1. Mg$_{4}$Ta$_{2}$O$_{9}$ (magnesium tantalum oxide) (#143): r²SCAN (remark: doubtful: it includes the strain energy of another functional's geometry) energy per atom referenced to the P$\bar{3}$c1-ordered phase with 50% unlike pairs 312.7 meV atom⁻¹
2. GdCo$_{5}$ intermetallic (#191): MACE-MPA-0 (machine-learned potential) (remark: not the ground state) mean atomic volume 13.9 Å3/atom [experimental value: volume 14.16 Å³/atom (diffraction)]
3. CaAl$_{2}$ZrO$_{6}$ (calcium aluminum zirconium oxide) (#146): MACE-MPA-0+D3(BJ) (machine-learned potential) K$_{0}$ 155 GPa
4. ScPt$_{2}$Au intermetallic (#123): PBEsol mean atomic volume 16.0 Å3/atom
5. WSeTe, ultrathin sheet: r²SCAN average distance from each atom to its closest neighbor 2.607 angstrom, z$_{max}$ − z$_{min}$ of the atomic positions 3.461 angstrom, a-axis lattice constant 3.436 angstrom, mean distance between the tungsten site and the 6 closest atoms 2.634 angstrom
6. USb2 (P4/nmm), +0.5% uniaxial strain along [110]: r²SCAN D(E) averaged from about 0.4 eV below to about 0.4 eV above E$_{F}$ 0.824 states/eV per atom, largest single-site spin moment (m$_{max}$) 2.089 Bohr magnetons [experimental value: unstrained USb2 (P4/nmm): ordered moment 1.9 μB (single crystal, for U, elastic neutron scattering)]
7. Ta$_{2}$SnO$_{6}$ (tantalum tin oxide) (#15): r²SCAN calculated smallest direct gap 2.421 eV
8. HfAgBaKS$_{4}$ (#112): LAK orientationally averaged effective hole mass (harmonic average) 1.660 m₀, median optical transition energy 6.291 eV
9. Sc6P4SeS (C2): r²SCAN formation energy per atom -1.86 eV/atom
10. FeNiAl$_{2}$ intermetallic (#123): r²SCAN mean atomic volume 11.6 Å3/atom
11. AuCuSb (gold copper antimonide) (#198): r²SCAN formation energy per atom 0.03 eV/atom
12. Sr3MoO6 (P21/c): SevenNet-0 (machine-learned potential) mean atomic volume 15.2 Å3/atom